Simulation summary

A substitutional Si impurity at the Ga site (site 1 of 4) in ordered GaP$_{0.75}$As$_{0.25}$ (space group Pm) (1 in 16) was studied in r2SCAN, where its a equals 6.692 Å, its cell parameter along the b axis equals 3.857 Å, its c equals 6.800 Å, its average nearest-neighbor distance at the 4-coordinate dopant site equals 2.329 Å and its relative change in volume per atom equals -0.779 %.
Within r2SCAN, a substitutional Mn impurity at the vanadium site (site 2 of 3) in V$_{2}$Se$_{3}$ (space group Cm) (1 in 12) is found to have an a of 6.275 Å, a cell parameter along the b axis of 10.86 Å, a c of 6.547 Å, an average nearest-neighbor distance at the 9-coordinate dopant site of 2.982 Å and a relative change in volume per atom of 9.925 %.
As substituting for S (site 2 of 4) in TaMoS2Te2 (space group P3m1) (1 in 12) was studied in rVV10, where its a equals 3.483 Å, its c equals 26.54 Å, its average nearest-neighbor distance at the 3-coordinate dopant site equals 2.638 Å and its relative change in volume per atom equals 0.340 %.
A substitutional Sb impurity at the N site (site 2 of 2) in In$_{2}$NP (space group Pmm2) (1 in 6) was studied in r2SCAN, where its a equals 3.954 Å, its cell parameter along the b axis equals 11.96 Å, its c equals 5.497 Å, its average nearest-neighbor distance at the 4-coordinate dopant site equals 2.694 Å and its relative change in volume per atom equals 7.890 %.
Within r2SCAN, a substitutional As impurity at the P site (5-fold site) in MoP$_{2}$ (space group Cmc2$_{1}$) (12.5% As) is found to have an a of 3.181 Å, a cell parameter along the b axis of 11.26 Å, a c of 5.041 Å, an avg. dopant–NN distance of 2.242 Å and a relative change in volume per atom of 1.995 %.
A substitutional Bi impurity at the Al site (11-fold site) in Cu$_{2}$Al$_{3}$ (space group P$\bar{3}$m1) (1 in 18) was studied in r2SCAN, where its a equals 4.136 Å, its c equals 5.108 Å, its average nearest-neighbor distance at the 11-coordinate dopant site equals 2.907 Å and its relative change in volume per atom equals 4.052 %.
Y$_{2}$VIr$_{3}$ (space group R$\bar{3}$m) was studied in r2SCAN, where its a equals 5.562 Å and its c equals 11.91 Å.
Within r2SCAN, ZrRu$_{35}$ (space group P$\bar{6}$m2) is found to have an a of 8.146 Å and a c of 8.573 Å.
Within r2SCAN, KAuS$_{3}$ (space group C2/c) is found to have an a of 6.405 Å, a cell parameter along the b axis of 12.03 Å and a c of 7.219 Å.
Within r2SCAN, a substitutional Ti impurity at the Nb site in Nb$_{3}$S$_{4}$ (space group P6$_{3}$/m) (1 in 12) is found to have an a of 9.668 Å, a c of 3.381 Å, an average nearest-neighbor distance at the 8-coordinate dopant site of 2.648 Å and a relative change in volume per atom of 0.334 %.
Within PBEsol, Fe$_{5}$Si (space group Cmmm) is found to have an a of 2.788 Å, a cell parameter along the b axis of 11.79 Å, a c of 3.883 Å, a mass density of 7.995 g/cc, an average nearest-neighbor distance of 2.390 Å and a minimum atomic pair distance r$_{min}$ of 2.390 Å.
A substitutional Ag impurity at the Mg site in Mg$_{2}$Pt$_{6}$B (space group Fm$\bar{3}$m) (1 in 8) was studied in r2SCAN, where its a equals 8.090 Å, its average nearest-neighbor distance at the 12-coordinate dopant site equals 2.887 Å and its relative change in volume per atom equals 0.300 %.
Ba$_{2}$CoNaN (space group P4/mmm) was studied in r2SCAN, where its a equals 5.942 Å, its c equals 3.565 Å, its mass density equals 4.889 g/cc, its average nearest-neighbor distance equals 2.594 Å and its average distance d$_{avg}$ from Ba to the 2 nearest atoms equals 2.971 Å.
Ca$_{2}$MnNi$_{4}$As$_{3}$ (space group P$\bar{4}$m2) was studied in r2SCAN (remark: not the ground state), where its a equals 4.004 Å and its c equals 9.945 Å.
Within HSE06, KO2Cl (space group Cmcm) is found to have an a of 6.167 Å, a cell parameter along the b axis of 6.522 Å and a c of 7.481 Å. In experiments on it, a = 6.145, b = 6.38, c = 7.375 Å (293 K, diffraction, on the paper's own axes).
Nb substituting for Mn in PtMn (space group P4/mmm) (1 in 16) was studied in PBEsol (remark: doubtful: the run may have ended in a false, metastable or unconverged electronic or spin state), where its a equals 2.742 Å and its c equals 3.726 Å.
Sr3Au2 (space group R-3) was studied in r2SCAN, where its a equals 9.661 Å and its c equals 18.52 Å. In the lab, it shows a = 9.604, c = 18.36 Å (diffraction).
A substitutional Tl impurity at the In site (4-fold site) in Ba$_{2}$In$_{2}$O$_{5}$ (space group Ima2) (1 in 8) was studied in r2SCAN, where its a equals 16.85 Å, its cell parameter along the b axis equals 6.124 Å, its c equals 5.985 Å, its average nearest-neighbor distance at the 4-coordinate dopant site equals 2.161 Å and its relative change in volume per atom equals 0.407 %.
Within r2SCAN, a substitutional As impurity at the Ge site (site 5 of 8) in ordered Sn$_{0.1875}$Si$_{0.3125}$Ge$_{0.5}$ (space group R3m) (1 in 24) is found to have an a of 4.083 Å, a c of 80.00 Å, an average nearest-neighbor distance at the 4-coordinate dopant site of 2.566 Å and a relative change in volume per atom of 0.367 %.
TiGeO4 (space group Cm) was studied in r2SCAN, where its a equals 11.85 Å, its cell parameter along the b axis equals 3.660 Å and its c equals 6.552 Å.
Cu$_{2}$TiSeTe$_{2}$ (space group Cmc2$_{1}$) was studied in r2SCAN, where its a equals 12.73 Å, its cell parameter along the b axis equals 6.452 Å, its c equals 6.305 Å, its mass density equals 6.529 g/cc, its average nearest-neighbor distance equals 2.461 Å and its average distance d$_{avg}$ from Ti to the 10 nearest atoms equals 2.912 Å.
Au$_{5}$Cu$_{4}$Al (space group P4/mmm) was studied in r2SCAN, where its a equals 3.214 Å and its c equals 14.32 Å.
A substitutional vanadium impurity at the In site in Ni$_{3}$In (space group Pm$\bar{3}$m) (1 in 8) was studied in r2SCAN, where its a equals 3.675 Å, its average nearest-neighbor distance at the 12-coordinate dopant site equals 2.510 Å and its relative change in volume per atom equals -1.952 %.
Within r2SCAN, Nb$_{2}$V$_{3}$Rh (space group P6$_{3}$/mmc) is found to have an a of 5.010 Å and a c of 8.349 Å.
Within r2SCAN, a substitutional Ga impurity at the Al site in Y$_{3}$ZnAl$_{2}$ (space group P4/mmm) (1 in 8) is found to have an a of 3.563 Å, a c of 10.90 Å, an average nearest-neighbor distance at the 8-coordinate dopant site of 3.108 Å and a relative change in volume per atom of -0.207 %.
Within r2SCAN, GaBiV$_{2}$O$_{8}$ (space group P$\bar{1}$) is found to have an a of 4.821 Å, a cell parameter along the b axis of 5.951 Å, a c of 10.04 Å, a mass density of 6.016 g/cc, an average nearest-neighbor distance of 1.814 Å and an average distance d$_{avg}$ from Ga to the 5 nearest atoms of 1.943 Å.
WVS3Te (space group P3m1) was studied in rVV10, where its a equals 3.310 Å and its c equals 25.40 Å.
Within r2SCAN, WMo3 (space group P4/mmm) is found to have an a of 4.468 Å and a c of 3.159 Å.
Within r2SCAN, a substitutional P impurity at the Te site in Ag$_{2}$CdSiS$_{3}$Te (space group Cm) (1 in 4) is found to have an a of 8.158 Å, a cell parameter along the b axis of 7.881 Å, a c of 7.128 Å, an average nearest-neighbor distance at the 4-coordinate dopant site of 2.396 Å and a relative change in volume per atom of -2.188 %.
Within r2SCAN, a substitutional Na impurity at the Sn site in rutile SnO$_{2}$ (25% Na) is found to have an a of 4.840 Å, a c of 3.294 Å, an average nearest-neighbor distance at the 6-coordinate dopant site of 2.241 Å and a relative change in volume per atom of 6.344 %.
A substitutional Ta impurity at the Y site in CsCl-type YIn (1 in 16) was studied in r2SCAN, where its a equals 3.728 Å, its average nearest-neighbor distance at the 8-coordinate dopant site equals 3.140 Å and its relative change in volume per atom equals -2.039 %.
Within PBEsol, a substitutional Ti impurity at the Al site in A15 V$_{3}$Al (1 in 8) is found to have an a of 4.756 Å, an average nearest-neighbor distance at the 12-coordinate dopant site of 2.668 Å and a relative change in volume per atom of 0.233 %.